Calculated properties

crystal	symmetry	case	theory	remark	highest-frequency Γ mode without LO–TO splitting [cm^-1]	measured
Ge2Si	No. 119	+1% biaxial strain in the (110) plane	GFN1-xTB (tight binding)	without LO-TO splitting	319	-
LiGaMo2O8	No. 2	-3.6% biaxial strain in the (010) plane, other dimensions held	PBEsol	without LO-TO splitting	990	-
PbSnO2	-	sheet, +2% biaxial strain in its plane	PET-MAD-S 1.6 (machine-learned potential)	without LO-TO splitting	480	-
ScInN2	P4/mmm	+1% uniaxial strain along [001]	PBE+D3(BJ)-ATM	without LO-TO splitting	491	-
AgAsO3	No. 15	-	PBE	without LO-TO splitting	851	-
cubic perovskite CaNbO3	-	-	PBE	without LO-TO splitting	631	-
ZrCl	-	sheet, -0.8% biaxial strain in its plane	r2SCAN	without LO-TO splitting	311	-
BaCdMoWO8	No. 82	-	PET-OMAD-S (machine-learned potential)	without LO-TO splitting	879	-
orthorhombic ZnSb	No. 61	-2% uniaxial strain along [100]	r2SCAN	without LO-TO splitting	197	unstrained ZnSb (orthorhombic, Pbca): highest zone-centre phonon 195 cm⁻¹ (single crystal, infrared reflectivity)
ScIn2GaO6	P-6m2	-	r2SCAN	without LO-TO splitting	669	-
SrCaZr2O6	No. 123	-	SevenNet-0 (machine-learned potential)	without LO-TO splitting	793	-
wolframite-type ScTaO4	-	-	PBEsol	without LO-TO splitting	816	-